Simulation summary

According to PET-OMAD-S (machine-learned potential), Au₂Cu₂InSn [I4mm, No. 107] (applied [110]–[001] shear of +1.12%) has an energy relative to the unstrained cell of 0.183 meV/atom and a shear stress of 0.295 GPa.
According to SevenNet-l3i5+D3(BJ) (machine-learned potential), CdZnO2 [R3m] (+1% biaxial strain in the (11-20) plane) has an energy relative to the unstrained cell of 1.445 meV/atom and a mean in-plane stress, positive in tension of 1.637 GPa.
According to PET-MAD-S 1.6 (machine-learned potential), AlB3N4 [P3m1] has a volume of 7.0 Å³/atom.
According to DFT (PBE), C49-TiSi₂ (under uniaxial strain of +2% in the [010] direction, other dimensions fixed) has a density of states within about 0.2 eV of the Fermi level of 0.274 states/eV per atom, an energy relative to the unstrained cell of 3.010 meV/atom and a uniaxial stress, positive in tension of 3.601 GPa.
According to DFT (PBE), AlCu [R3̄m, No. 166] has a density of states within about 0.2 eV of the Fermi level of 0.310 states/eV per atom and a mean Fermi velocity of 9.495 10⁵ m/s.
At the MACE-MPA-0 (machine-learned potential) level, RbScSiO₄ [P6₃, No. 173] shows a shear modulus (Hill average) of 22.88 GPa, a Young's modulus (Hill average) of 57.21 GPa, an elastic constant C11 of 67.76 GPa, an elastic constant C12 of 23.00 GPa, an elastic constant C13 of 18.17 GPa and an elastic constant C33 of 91.08 GPa.
At the DFT (PBE) level, CuIn₄ [I4/mmm, No. 139] shows a density of states within about 0.2 eV of the Fermi level of 0.405 states/eV per atom.
According to PET-OMAD-S (machine-learned potential), ordered Sn₀.₂Si₀.₃Ge₀.₅ [R3m, No. 160] has a lowest optical phonon at the zone centre (negative if imaginary) of 32.95 cm⁻¹.
In the lab, WO3 (P21/c) shows a volume of 13.22 Å³/atom (diffraction). According to TPSS, WO3 [Pm-3m] has a volume of 14.1 Å³/atom.
Experimentally, CaO (Fm-3m) has a volume of 13.95 Å³/atom (298 K, diffraction). According to MS2, rock-salt CaO [Fm-3m] has a volume of 13.9 Å³/atom.
According to DFT (PBE), CsRbCl2 [P4/mmm] (+2% biaxial strain in the (001) plane) has a lowest optical phonon at the zone centre (negative if imaginary) of 26.96 cm⁻¹ and a mean electronic relative permittivity of 2.622.
According to PBE+D3(BJ), ordered AlAs₀.₂₅Sb₀.₇₅ [P4̄3m, No. 215] has a formation energy of -0.14 eV/atom.
At the revPBE+D3(BJ) level, Al₃P₂As [P3m1, No. 156] shows a lowest optical phonon at the zone centre (negative if imaginary) of 74.76 cm⁻¹.
As measured, HgS (F-43m) has a volume of 25.05 Å³/atom (diffraction). At the DFT (PBEsol) level, HgS [P63mc] shows a volume of 25.5 Å³/atom.
At the WC level, LaNi2Si2 [I4/mmm] shows a density of states within about 0.2 eV of the Fermi level of 0.768 states/eV per atom.
At the DFT (PBEsol) level, Ba2ZnMoO6 [Fm-3m] (-2.25% biaxial strain in the (001) plane) (remark: doubtful) shows a hole mass (harmonic mean over directions) of 0.721 m_e.
At the DFT (PBE) level, TaNb₂AsO₁₀ [Amm2, No. 38] shows a formation energy of -2.25 eV/atom.
At the PET-OMat-S (machine-learned potential) level, InOF [Fddd, No. 70] (applied [100]–[010] shear of +6.75%) (remark: without LO-TO splitting) shows a highest zone-center phonon frequency of 595 cm-1.
According to DFT (LDA), ordered Sn₀.₄Si₀.₆ [Imm2, No. 44] ((100) plane strained biaxially by -0.5%) has a density of states within about 0.2 eV of the Fermi level of 0.042 states/eV per atom, an energy relative to the unstrained cell of 0.494 meV/atom and a mean in-plane stress, positive in tension of -0.729 GPa.
According to MACE-MPA-0 (machine-learned potential), In₅B₂Sb₇ [R3m, No. 160] has a lowest optical phonon at the zone centre (negative if imaginary) of 18.93 cm⁻¹.
According to DFT (LDA), ordered CdSe₀.₃₇₅Te₀.₆₂₅ [Pm, No. 6] (33% unlike-species pairs, Pm ordering) has a formation energy of -0.41 eV/atom.
According to MS2, Ba₂ScTaO₆ [P4/mmm, No. 123] (remark: doubtful: it includes the strain energy of another functional's geometry) has a formation energy of -3.33 eV/atom.
At the DFT (r2SCAN) level, TaNb₂VO₁₀ [Pm, No. 6] (under uniaxial strain of +2% in the [010] direction, other dimensions fixed) (remark: doubtful) shows a mean electron effective mass of 2.34 m_e.
According to rev-vdW-DF2, ReSSe [P63mc] (at 1 GPa) has a volume of 18.2 Å³/atom.
Experiment gives SiC (P63mc) a band gap of 3.2 eV (2H). At the HSE06@PBE level, 2H-SiC shows a calculated band gap of 3.22 eV.
At the DFT (PBEsol) level, Co₃Rh [P6̄m2, No. 187] shows a formation energy of 0.07 eV/atom.
At the DFT (PBEsol) level, a 2D sheet of NiBrI (remark: doubtful) shows an ionization energy of 4.89 eV.
According to DFT (PBE), SnSi₅C₆ [P3m1, No. 156] (under an applied pressure of 4.5 GPa) has a volume of 11.3 Å³/atom.
At the DFT (LDA) level, CdZn₅O₆ [Cm, No. 8] ((100) plane strained biaxially by +2.4%) shows a longest distance from O to its first shell of neighbours of 2.171 Å and a strain normal to the (100) plane of -2.292 %.
According to DFT (PBE), Hf₄Co₂C [Fd3̄m, No. 227] has a volume of 15.8 Å³/atom.
At the SevenNet-0 (machine-learned potential) level, CdScGaC₂ [P4̄m2, No. 115] (lattice parameters set to MgScGaC₂ values) shows a lowest optical phonon at the zone centre (negative if imaginary) of 94.48 cm⁻¹.
At the HSE06@PBE level, Ga2SeS [P63mc] (+2% uniaxial strain along [1-100], other dimensions held) shows a calculated band gap of 1.77 eV.